DFT results

crystal & space group & system & lab value & theory & remark & cell volume per atom [Å³ per atom] \\
\hline
Cd2Hg3S2Te3 & Cm & - & - & PBEsol & - & 30 \\
intermetallic CoPdNi & Imm2 & -0.8% biaxial strain in the (001) plane & - & MACE-MPA-0 (machine-learned potential) & - & 13 \\
SnGe2SeTe2 & P-3m1 & - & - & PET-MAD-S 1.6 (machine-learned potential) & - & 27 \\
ZnAc2O4 & I4/mmm & -0.5% biaxial strain in the (001) plane & - & HSE06 & - & 15 \\
Sn2Ge3SSe4 & R3m & +1.2% biaxial strain in the (10-10) plane & - & HSE06 & - & 25 \\
Bi4STe5 & Cm & - & - & r²SCAN+D3(BJ) & - & 34 \\
yttrium platinum phosphide Y2Pt5P2 & P4/mmm & - & - & r²SCAN+rVV10 & - & 17 \\
intermetallic RhAlCu2 & Pmm2 & - & - & r2SCAN & - & 13 \\
BaHgAsF & P4/nmm & at 3 GPa & - & vdW-DF3-opt2 & - & 22 \\
C18H12P4 & P-1 & - & - & PET-OMat-S+D3(BJ) (machine-learned potential) & - & 12 \\
In2PbMgCl6 & R-3 & - & - & r2SCAN & - & 29 \\
scandium telluride Sc2Te3 & Fddd & - & volume = 29.41 Å³/atom (298 K, diffraction) & r2SCAN & - & 30 \\
titanium selenide TiSe2 & P42/mnm & - & TiSe2 (P-3m1): volume = 21.80 Å³/atom (diffraction) & PBEsol & - & 22 \\
intermetallic CrIr2Ni & I-4m2 & - & - & SevenNet-l3i5 (machine-learned potential) & - & 13 \\
SnTe3 & Cmcm & - & - & r²SCAN+rVV10 & - & 32 \\
ZnGa2SSe3 & P1 & - & - & HSE06 & - & 24 \\
intermetallic Pt7Pd & Fm-3m & - & - & WC & - & 15 \\
Y4SnGeSe2 & P2/m & - & - & r2SCAN & - & 26 \\
iron cobalt indium nitride FeCo2InN & P4/mmm & - & - & OFR2 & doubtful & 11 \\
intermetallic Fe2Co4AlZn & P4/nmm & - & - & SevenNet-l3i5 (machine-learned potential) & - & 12 \\
YPdAl5 & P4/mmm & -1% uniaxial strain along [100] & - & rVV10 & - & 19 \\
Ta5Mn4Ni & P4/mmm & - & - & r2SCAN & - & 14 \\
Ta3Si4Ge2 & C2 & - & - & r2SCAN & - & 15 \\
CH4N2Te & P21/c & - & - & r²SCAN+D3(BJ) & - & 14 \\